{"formula": "kesterite Cu₂HgSnSe₄", "case": "-1% biaxial strain in the (001) plane", "xc": "SevenNet-l3i5 (machine-learned potential)", "energy difference ΔE with respect to the unstrained lattice [meV per atom]": 0.767, "half-trace of the in-plane stress tensor (compression negative) [GPa]": -0.484}
{"formula": "HfZrGe2O8", "sg": "I-4", "case": "-2% biaxial strain in the (001) plane", "xc": "HSE06@PBE", "computed Eg [eV]": 6.13}
{"formula": "YPbPS", "sg": "P4/mmm, #123", "case": "+2.4% biaxial strain in the (001) plane", "xc": "SevenNet-0 (machine-learned potential)", "remark": "without LO-TO splitting", "highest optical phonon frequency at Γ [1/cm]": 207}
{"formula": "NbSi₃C₂Ge₂", "sg": "P3m1, #156", "xc": "PBEsol", "enthalpy of formation [eV/atom]": 0.33}
{"formula": "SnGe₄SeTe₄", "sg": "R3m, #160", "xc": "rVV10", "harmonic mean of the directional hole effective masses [m_e]": 0.271}
{"formula": "InTeI", "sg": "P2₁/c, #14", "case": "on the lattice of AuTeI", "xc": "r²SCAN+D3(BJ)", "nearest-neighbor distance averaged over all atoms [Å]": 2.833, "avg. NN distance at the In site (4 neighbors) [Å]": 2.846}
{"formula": "VWB₄", "sg": "P6̄m2, #187", "xc": "PBE", "enthalpy of formation [eV/atom]": -0.50}
{"formula": "HfWSe5", "sg": "I4mm", "xc": "PET-MAD-S 1.6 (machine-learned potential)", "volume [Å³/atom]": 39.6}
{"formula": "HfTiSi2O8", "sg": "I-4m2", "case": "-1.2% biaxial strain in the (001) plane", "xc": "PBE", "lattice parameter along the a axis [Å]": 6.422, "unit-cell parameter c [Å]": 6.017, "mass per unit volume [g cm⁻³]": 5.494, "nearest-neighbor distance averaged over all atoms [Å]": 1.702, "shortest Hf–X distance (X in the first shell) [Å]": 2.063, "d_max from Hf to its first coordination shell [Å]": 2.282}
{"formula": "Pb3Si5", "sg": "Amm2", "xc": "LDA", "volume [Å³/atom]": 25.1}
{"formula": "NiAs-type TiAs", "xc": "optB86b-vdW", "remark": "without LO-TO splitting", "highest optical phonon frequency at Γ [1/cm]": 272}
{"formula": "ScBi₂FeO₆", "sg": "R3, #146", "case": "+2.4% uniaxial strain along [0001], other dimensions held", "xc": "MACE-MPA-0 (machine-learned potential)", "energy difference ΔE with respect to the unstrained lattice [meV per atom]": 3.705, "applied uniaxial stress (σ > 0 for tension) [GPa]": 3.464}
{"formula": "CoNi₃Si₈", "sg": "Cmmm, #65", "case": "+1.6% uniaxial strain along [010], other dimensions held", "xc": "PET-MAD-S 1.6 (machine-learned potential)", "energy difference ΔE with respect to the unstrained lattice [meV per atom]": 2.502, "applied uniaxial stress (σ > 0 for tension) [GPa]": 3.731}
{"formula": "CoCu₃Al₈", "sg": "C2, #5", "xc": "LDA", "computed Eg [eV]": 0.00}
{"formula": "AlCu", "sg": "Pm3̄m, #221", "case": "at 4 GPa", "xc": "PBE", "volume [Å³/atom]": 12.9, "expt.": "AlCu (C2/m) at ambient pressure: volume = 14.03 Å³/atom (diffraction)"}
{"formula": "cubic BAs", "case": "+3.38% shear strain between [001] and [110]", "xc": "PBE0@PBE", "computed minimum vertical band gap [eV]": 4.265, "expt.": "unstrained BAs (F-43m): smallest direct gap = 4.12 eV (298 K, ellipsometry)"}